{"formula": "CaMgRh", "sg": "Pnma", "xc": "DFT (r2SCAN)", "size of the Mg NMR quadrupolar coupling C_Q [MHz]": 2.51, "frequency of the uppermost Mg NQR line [MHz]": 0.751, "principal component of the electric field gradient at the rhodium site [×10²¹ V/m²]": -2.66, "electric field gradient asymmetry η at the rhodium nucleus": 0.15}
{"formula": "Sr2MgPd4In3", "sg": "P-4m2", "xc": "DFT (r2SCAN)", "size of the Mg NMR quadrupolar coupling C_Q [MHz]": 5.55, "frequency of the uppermost Mg NQR line [MHz]": 1.66}
{"formula": "Ba2CuZn3Ge4", "sg": "P-4m2", "xc": "DFT (r2SCAN)", "size of the Cu NMR quadrupolar coupling C_Q [MHz]": 2.30, "frequency of the uppermost Cu NQR line [MHz]": 1.15}
{"formula": "GdZnSn2", "sg": "P4/nmm", "xc": "DFT (r2SCAN)", "size of the Zn NMR quadrupolar coupling C_Q [MHz]": 4.87, "frequency of the uppermost Zn NQR line [MHz]": 1.46}
{"formula": "CsKAgI3", "sg": "P2_1/m", "xc": "r2SCAN+rVV10", "size of the K NMR quadrupolar coupling C_Q [MHz]": 0.419, "frequency of the uppermost K NQR line [MHz]": 0.224, "principal component of the electric field gradient at the silver site [×10²¹ V/m²]": -1.68, "electric field gradient asymmetry η at the silver nucleus": 0.67}
{"formula": "C2H7NS", "sg": "Cc", "xc": "r2SCAN+rVV10", "size of the S NMR quadrupolar coupling C_Q [MHz]": 37.1, "frequency of the uppermost S NQR line [MHz]": 18.5}
{"formula": "TaMoCo", "sg": "Ima2", "xc": "DFT (r2SCAN)", "size of the Mo NMR quadrupolar coupling C_Q [MHz]": 1.07, "frequency of the uppermost Mo NQR line [MHz]": 0.298, "principal component of the electric field gradient at the cobalt site [×10²¹ V/m²]": 1.49, "electric field gradient asymmetry η at the cobalt nucleus": 0.36, "size of the Co NMR quadrupolar coupling C_Q [MHz]": 15.1, "frequency of the uppermost Co NQR line [MHz]": 3.20}
{"formula": "Cu6ZnGa2", "sg": "C2/m", "xc": "DFT (r2SCAN)", "size of the Ga NMR quadrupolar coupling C_Q [MHz]": 3.42, "frequency of the uppermost Ga NQR line [MHz]": 1.93}
{"formula": "NaSr2InCl6", "sg": "R3", "xc": "r2SCAN+rVV10", "size of the In NMR quadrupolar coupling C_Q [MHz]": 50.2, "frequency of the uppermost In NQR line [MHz]": 8.37}
{"formula": "Mn3Ni", "sg": "P63/mmc", "xc": "DFT (r2SCAN)", "size of the Ni NMR quadrupolar coupling C_Q [MHz]": 17.7, "frequency of the uppermost Ni NQR line [MHz]": 9.02}
{"formula": "MgCuP", "sg": "Pnma", "xc": "DFT (r2SCAN)", "size of the Cu NMR quadrupolar coupling C_Q [MHz]": 3.38, "frequency of the uppermost Cu NQR line [MHz]": 1.71, "principal component of the electric field gradient at the phosphorus site [×10²¹ V/m²]": 2.90, "electric field gradient asymmetry η at the phosphorus nucleus": 0.66}
{"formula": "tetragonal zircon BiVO4", "xc": "DFT (r2SCAN)", "size of the V NMR quadrupolar coupling C_Q [MHz]": 3.95, "frequency of the uppermost V NQR line [MHz]": 0.847, "principal component of the electric field gradient at the oxygen site [×10²¹ V/m²]": -3.32, "electric field gradient asymmetry η at the oxygen nucleus": 0.56, "size of the O NMR quadrupolar coupling C_Q [MHz]": 2.06, "frequency of the uppermost O NQR line [MHz]": 0.585, "measured": "BiVO4 (C2/c): quadrupole coupling 4.97 MHz (for V, for ⁵¹V, by solid-state nuclear magnetic resonance, on a polycrystal)"}
{"formula": "LaNi3Ga2", "sg": "P6/mmm", "xc": "DFT (r2SCAN)", "size of the Ni NMR quadrupolar coupling C_Q [MHz]": 4.18, "frequency of the uppermost Ni NQR line [MHz]": 2.11, "principal component of the electric field gradient at the gallium site [×10²¹ V/m²]": -7.78, "electric field gradient asymmetry η at the gallium nucleus": 0.00, "size of the Ga NMR quadrupolar coupling C_Q [MHz]": 32.1, "frequency of the uppermost Ga NQR line [MHz]": 16.1}
{"formula": "KCuHfTeSe2", "sg": "P2_1/m", "xc": "r2SCAN+rVV10", "size of the Cu NMR quadrupolar coupling C_Q [MHz]": 9.49, "frequency of the uppermost Cu NQR line [MHz]": 4.74, "principal component of the electric field gradient at the hafnium site [×10²¹ V/m²]": -8.10, "electric field gradient asymmetry η at the hafnium nucleus": 0.64, "size of the Hf NMR quadrupolar coupling C_Q [MHz]": 660, "frequency of the uppermost Hf NQR line [MHz]": 135}
{"formula": "Sc5Al2Sb", "sg": "I4/mcm", "xc": "DFT (r2SCAN)", "size of the Sb NMR quadrupolar coupling C_Q [MHz]": 116, "frequency of the uppermost Sb NQR line [MHz]": 34.8}
{"formula": "KHf2N3", "sg": "Cmcm", "xc": "DFT (r2SCAN)", "size of the Hf NMR quadrupolar coupling C_Q [MHz]": 641, "frequency of the uppermost Hf NQR line [MHz]": 137}
{"formula": "SrSc2Ir9", "sg": "R-3m", "xc": "DFT (r2SCAN)", "size of the Sc NMR quadrupolar coupling C_Q [MHz]": 7.65, "frequency of the uppermost Sc NQR line [MHz]": 1.64}
{"formula": "Ca3Be2TiSi2As6O20", "sg": "P-3c1", "xc": "DFT (r2SCAN)", "size of the Be NMR quadrupolar coupling C_Q [MHz]": 0.119, "frequency of the uppermost Be NQR line [MHz]": 0.059, "principal component of the electric field gradient at the titanium site [×10²¹ V/m²]": -1.32, "electric field gradient asymmetry η at the titanium nucleus": 0.00, "size of the Ti NMR quadrupolar coupling C_Q [MHz]": 7.91, "frequency of the uppermost Ti NQR line [MHz]": 1.69}
{"formula": "CoNi2InB", "sg": "P4/mmm", "xc": "DFT (r2SCAN)", "size of the Ni NMR quadrupolar coupling C_Q [MHz]": 4.70, "frequency of the uppermost Ni NQR line [MHz]": 2.48, "principal component of the electric field gradient at the indium site [×10²¹ V/m²]": 2.66, "electric field gradient asymmetry η at the indium nucleus": 0.00, "size of the In NMR quadrupolar coupling C_Q [MHz]": 49.7, "frequency of the uppermost In NQR line [MHz]": 8.29}
{"formula": "RbThSe2F", "sg": "P2_1/m", "xc": "r2SCAN+rVV10", "size of the Th NMR quadrupolar coupling C_Q [MHz]": 1358, "frequency of the uppermost Th NQR line [MHz]": 360, "principal component of the electric field gradient at the fluorine site [×10²¹ V/m²]": 1.15, "electric field gradient asymmetry η at the fluorine nucleus": 0.72}
{"formula": "BiZnInF6", "sg": "P312", "xc": "DFT (r2SCAN)", "size of the Zn NMR quadrupolar coupling C_Q [MHz]": 2.34, "frequency of the uppermost Zn NQR line [MHz]": 0.701, "principal component of the electric field gradient at the indium site [×10²¹ V/m²]": -0.72, "electric field gradient asymmetry η at the indium nucleus": 0.00, "size of the In NMR quadrupolar coupling C_Q [MHz]": 13.5, "frequency of the uppermost In NQR line [MHz]": 2.25}
{"formula": "Zn2NiSeO6", "sg": "C2/c", "xc": "r2SCAN+U", "size of the Ni NMR quadrupolar coupling C_Q [MHz]": 11.0, "frequency of the uppermost Ni NQR line [MHz]": 5.51, "principal component of the electric field gradient at the selenium site [×10²¹ V/m²]": -4.38, "electric field gradient asymmetry η at the selenium nucleus": 0.12}
{"formula": "C13H9ClF5N", "sg": "Pc", "xc": "r2SCAN+rVV10", "size of the Cl NMR quadrupolar coupling C_Q [MHz]": 7.70, "frequency of the uppermost Cl NQR line [MHz]": 4.08}
{"formula": "RbZnRhF6", "sg": "Imma", "xc": "DFT (r2SCAN)", "size of the Zn NMR quadrupolar coupling C_Q [MHz]": 12.4, "frequency of the uppermost Zn NQR line [MHz]": 3.72, "principal component of the electric field gradient at the rhodium site [×10²¹ V/m²]": 5.64, "electric field gradient asymmetry η at the rhodium nucleus": 0.18}
{"formula": "TlPHS3", "sg": "C2/m", "xc": "DFT (r2SCAN)", "size of the H NMR quadrupolar coupling C_Q [MHz]": 0.026, "frequency of the uppermost H NQR line [MHz]": 0.022}
{"formula": "RuPdIn2", "sg": "P4/mmm", "xc": "DFT (r2SCAN)", "size of the Pd NMR quadrupolar coupling C_Q [MHz]": 67.0, "frequency of the uppermost Pd NQR line [MHz]": 20.1, "principal component of the electric field gradient at the indium site [×10²¹ V/m²]": 2.54, "electric field gradient asymmetry η at the indium nucleus": 0.00, "size of the In NMR quadrupolar coupling C_Q [MHz]": 47.3, "frequency of the uppermost In NQR line [MHz]": 7.89}
{"formula": "Sr2MgZn2", "sg": "Immm", "xc": "DFT (r2SCAN)", "size of the Mg NMR quadrupolar coupling C_Q [MHz]": 6.89, "frequency of the uppermost Mg NQR line [MHz]": 2.07, "principal component of the electric field gradient at the zinc site [×10²¹ V/m²]": 2.56, "electric field gradient asymmetry η at the zinc nucleus": 0.40, "size of the Zn NMR quadrupolar coupling C_Q [MHz]": 7.56, "frequency of the uppermost Zn NQR line [MHz]": 2.20}
{"formula": "LaAu2Ga", "sg": "P6_3/mmc", "xc": "DFT (r2SCAN)", "size of the Ga NMR quadrupolar coupling C_Q [MHz]": 20.8, "frequency of the uppermost Ga NQR line [MHz]": 10.4}
{"formula": "CaGaSbO5", "sg": "C2/c", "xc": "DFT (r2SCAN)", "size of the Ga NMR quadrupolar coupling C_Q [MHz]": 12.8, "frequency of the uppermost Ga NQR line [MHz]": 6.87, "principal component of the electric field gradient at the antimony site [×10²¹ V/m²]": -3.12, "electric field gradient asymmetry η at the antimony nucleus": 0.60, "size of the Sb NMR quadrupolar coupling C_Q [MHz]": 40.9, "frequency of the uppermost Sb NQR line [MHz]": 11.6}
{"formula": "HfTi2AlN", "sg": "Cmcm", "xc": "DFT (r2SCAN)", "size of the Ti NMR quadrupolar coupling C_Q [MHz]": 24.3, "frequency of the uppermost Ti NQR line [MHz]": 5.19, "principal component of the electric field gradient at the aluminum site [×10²¹ V/m²]": 2.93, "electric field gradient asymmetry η at the aluminum nucleus": 0.19, "size of the Al NMR quadrupolar coupling C_Q [MHz]": 10.4, "frequency of the uppermost Al NQR line [MHz]": 3.09}
{"formula": "LaAu11Zn", "sg": "C2/m", "xc": "DFT (r2SCAN)", "size of the Zn NMR quadrupolar coupling C_Q [MHz]": 14.7, "frequency of the uppermost Zn NQR line [MHz]": 4.18}
{"formula": "LaPd6Al12", "sg": "R-3m", "xc": "DFT (r2SCAN)", "size of the Pd NMR quadrupolar coupling C_Q [MHz]": 29.9, "frequency of the uppermost Pd NQR line [MHz]": 8.10}